Q: What does GGA-PBEsol give for ordered Hf0.25Ti0.75Si (No. 6)?
A: The lattice constant a is 5.035 Å, the b lattice parameter is 3.651 Å and the lattice constant c is 6.566 Å.

Q: What does DFT-LDA give for a freestanding sheet of PVC2 (remark: doubtful)?
A: The CBM depth below vacuum is 6.23 eV.

Experiment gives undoped KBe2BO3F2 (R32) an optical gap of 8.43 eV (UV absorption edge).
Task: estimate the HSE06@PBE result for the point defect As_O in KBe2BO3F2 (No. 155) (sublattice concentration 1/12).
Answer: computed largest energy gap near the Fermi level 2.675 eV, computed E_LUMO − E_HOMO 2.026 eV, net magnetic moment of the simulation cell (spin only) 1 μB and highest spin magnetic moment among all atomic sites 0.302 μB

Task: estimate the GGA-PBE result for a WC-type zirconium monosulfide(11-20) slab (thickness t = 3.5 Å).
Answer: surface energy σ 1.34 J m-2

Task: estimate the GGA-PBEsol result for a Rh3Si2(0001) slab (No. 164) (thickness t = 15.1 Å).
Answer: vacuum work function 4.75 eV

Task: estimate the r²SCAN result for YRu3B2 (No. 191).
Answer: D(E) averaged from about 0.4 eV below to about 0.4 eV above EF 0.632 states/eV per atom

Q: What does r²SCAN give for the neutral point defect Vac_Ti (site 1 of 3) in ordered Hf0.5Ti2.5WC4 (No. 12) (pure-element reservoirs, 32-atom supercell)?
A: The ΔEf is 7.11 eV.

Q: What does GGA-PBEsol give for the neutral point defect Si_C (site 1 of 6) in PbSi5C6 (No. 156) (36-atom host supercell)?
A: The computed E_LUMO − E_HOMO is 0.120 eV.

Task: estimate the GGA-PBE result for the (10-10) surface of VNbC2 (R-3m) (4.4 Å film).
Answer: vacuum work function 4.38 eV

Task: estimate the GGA-PBE result for the neutral point defect Ga_As (next to 1 Ga and 3 In) in CuPt-ordered In0.5Ga0.5As (28-atom host supercell) (remark: doubtful).
Answer: net magnetic moment of the simulation cell (spin only) 0.248 μB and highest spin magnetic moment among all atomic sites 0.021 μB

Task: estimate the GGA-PBE result for YInSc4AlN7 (No. 44).
Answer: theoretical density 5.077 g/cc, ⟨dNN⟩ 2.224 Å, lattice constant a 3.217 Å, b lattice parameter 4.609 Å, lattice constant c 22.44 Å and average distance between Y and its 6 nearest neighbours 2.319 Å

Task: estimate the PET-OMAD-S (machine-learned potential) result for a sheet of In6Te5S (remark: doubtful: the cell and its end members may not have kept one structure).
Answer: mixing enthalpy ΔH_mix with respect to InTe and InS in the same 2D structure 6.284 meV atom⁻¹

In experiments on HfCl4 (P2/c), the formation enthalpy is -991 kJ/mol.
Task: estimate the PBE+D3(BJ) result for hafnium(IV) chloride (No. 13).
Answer: formation energy -1.96 eV per atom

Task: estimate the r²SCAN result for an ordered PbS0.5Se0.5(100) slab (No. 129) (thickness t = 8.6 Å).
Answer: IP 4.66 eV

Task: estimate the r²SCAN result for a CoFe(100) slab (No. 65) (thickness t = 5.6 Å) (remark: doubtful: it includes the strain energy of another functional's geometry).
Answer: surface energy σ 2.75 J m-2

Q: What does r²SCAN give for the (010) surface of SnSi3 (Fmm2) (9.6 Å film, hydrogen-capped)?
A: The IP is 4.64 eV.

Q: What does PET-OMAD-S+D3(BJ) (machine-learned potential) give for a silver bismuth sulphide(11-20) slab (No. 166) (thickness t = 6.1 Å)?
A: The surface energy σ is 1.06 J m-2.

Q: What does PET-OMat-S (machine-learned potential) give for HfGe2Si3N8 (No. 6)?
A: The formation energy is -0.77 eV per atom.

Task: estimate the GGA-PBE result for the (11-20) surface of CdPbSeTe (P3m1) (4.6 Å film).
Answer: IP 5.02 eV

Measurements on InN (wurtzite, P63mc) find a bulk modulus of 140 GPa (X-ray).
Q: What does GFN1-xTB (tight binding) give for zinc-blende indium mononitride?
A: The bulk elastic modulus is 78 GPa.

Experimentally, NiSi (Pnma) has a formation enthalpy of -20.6 kcal/mol (298 K).
Q: What does r²SCAN give for B20 NiSi (P213)?
A: The formation energy is -0.37 eV per atom.

Q: What does GFN1-xTB (tight binding) give for In5P4As (R3m)?
A: The GH is 22.65 GPa, the Young's modulus E in the Hill approximation is 60.82 GPa, the elastic constant C11 is 99.57 GPa, the elastic constant C12 is 49.77 GPa, the elastic constant C13 is 44.17 GPa and the elastic constant C33 is 105.5 GPa.

Q: What does GGA-PBE give for a SrMn2As2(11-20) slab (No. 164) (thickness t = 5.9 Å) (remark: not the ground state)?
A: The net spin moment is 1.15 μB per atom.

Experimentally, undoped Si (diamond structure, Fd-3m) has a band gap of 1.1 eV (0 K).
Q: What does rSCAN give for the point defect P_Si in diamond cubic elemental silicon (with 6.25% phosphorus)?
A: The computed largest energy gap near the Fermi level is 0.319 eV and the computed E_LUMO − E_HOMO is 0.000 eV.